{"compound": "Ag2ZnSiTe4", "space_group": "No. 121", "method": "MACE-MPA-0 (machine-learned potential)", "elastic stiffness constant C44 [GPa]": 15.98, "Poisson's ratio (Voigt–Reuss–Hill average)": 0.357, "speed of sound (longitudinal, polycrystalline) [km s⁻¹]": 3.168, "transverse sound velocity v_t of the polycrystalline aggregate [km s⁻¹]": 1.495, "Debye temperature derived from elastic moduli [K]": 159.4}
{"compound": "GaCu2Ag", "space_group": "No. 123", "method": "r²SCAN", "remark": "without LO-TO splitting", "top zone-centre optical mode [cm^-1]": 212}
{"compound": "zinc blende MgSe", "system": "biaxially strained by +1.5% in the (001) plane", "method": "HSE06+BSE", "median optical transition energy [eV]": 5.260}
{"compound": "Bi2Te3", "space_group": "No. 164", "system": "biaxially strained by -1% in the (0001) plane", "method": "GFN1-xTB (tight binding)", "strain energy E_s [meV per atom]": 0.952, "mean in-plane stress (negative in compression) [GPa]": -0.528}
{"compound": "CrPt2In", "space_group": "P4/mmm", "system": "+1.2% biaxial strain in the (001) plane", "method": "MN15-L", "largest atomic spin magnetic moment [μB]": 4.021}
{"compound": "VPt4Si5", "space_group": "No. 156", "method": "SCAN+rVV10", "mean density of states in a window of roughly ±0.2 eV centred on E_F [states/eV per atom]": 0.318}
{"compound": "Cs3RbIr2Cl2Br10", "space_group": "Pmm2", "method": "BEEF-vdW", "calculated energy band gap [eV]": 0.0}
{"compound": "Si", "space_group": "No. 221", "system": "biaxially strained by +1.5% in the (001) plane", "method": "PET-MAD-S 1.6 (machine-learned potential)", "volume per atom [Å³ per atom]": 16, "experimental value": "unstrained Si (Fd-3m): volume = 20.02 Å³/atom (298 K, diffraction)"}
{"compound": "Ag2HgGeO4", "space_group": "No. 39", "method": "MACE-MPA-0 (machine-learned potential)", "maximum zone-centre phonon frequency ω_max of the modelled cell [cm^-1]": 655.6, "total energy with respect to the Fmm2-ordered phase [meV per atom]": 5.883}
{"compound": "Ge3S5Te", "space_group": "No. 156", "method": "HSE06+D3(BJ)", "mean density of states in a window of roughly ±0.2 eV centred on E_F [states/eV per atom]": 0.184}
{"compound": "ordered In0.6Ga0.4P0.4Sb0.6", "space_group": "No. 160", "method": "PBEsol", "formation energy per atom [eV/atom]": -0.1}
{"compound": "C2N4O4S3", "space_group": "C2/c", "system": "-2% biaxial strain in the (001) plane", "method": "DD-r2SCANH", "calculated lowest direct bandgap [eV]": 3.958}
{"compound": "NaHCl2", "space_group": "Pnnm", "system": "+3% uniaxial strain along [010]", "method": "r²SCAN", "orientationally averaged effective hole mass (harmonic average) [m₀]": 1.364, "strain energy E_s [meV per atom]": 1.386, "axial stress under uniaxial loading (tensile positive) [GPa]": 0.719}
{"compound": "Zr3Ge4", "space_group": "No. 63", "system": "biaxially strained by -1% in the (100) plane", "method": "PBEsol", "volume per atom [Å³ per atom]": 18}
{"compound": "C36H30Te6", "space_group": "No. 2", "method": "LDA", "remark": "doubtful: it includes the strain energy of another functional's geometry", "formation energy per atom [eV/atom]": 0.1}
{"compound": "Co3Sn2AgIn2", "space_group": "No. 160", "method": "LDA", "mean density of states in a window of roughly ±0.2 eV centred on E_F [states/eV per atom]": 0.631, "spin polarization around the Fermi energy [%]": 11.36, "largest atomic spin magnetic moment [μB]": 0.483}
{"compound": "RuAuCd2In2", "space_group": "No. 123", "method": "HSE06", "remark": "doubtful", "mean density of states in a window of roughly ±0.4 eV centred on E_F [states/eV per atom]": 0.415}
{"compound": "CuAgZnBr4", "space_group": "P1", "system": "P1 order with 67% unlike pairs", "method": "r2SCANh", "calculated energy band gap [eV]": 2.3}
{"compound": "GdPd2Si2", "space_group": "No. 139", "system": "-1.5% axial strain in the [001] direction", "method": "CHGNet 0.3.0 (machine-learned potential)", "volume per atom [Å³ per atom]": 17}
{"compound": "Mn3Ir4", "space_group": "No. 139", "method": "r²SCAN", "calculated energy band gap [eV]": 0.0}
{"compound": "BeAg2SiTe3S", "space_group": "No. 1", "method": "HSE06", "volume per atom [Å³ per atom]": 26}
{"compound": "C16H6Cl2N4", "space_group": "No. 14", "method": "rVV10", "volume per atom [Å³ per atom]": 11, "experimental value": "volume = 11.69 Å³/atom (296 K, diffraction)"}
{"compound": "SiSe2", "space_group": "No. 20", "method": "HISS", "calculated energy band gap [eV]": 3.3, "experimental value": "SiSe2 (phase not stated): band gap = 2.4 eV"}
{"compound": "Rb2Ge3Te5", "space_group": "No. 12", "method": "N12", "remark": "doubtful: it includes the strain energy of another functional's geometry", "formation energy per atom [eV/atom]": -0.4}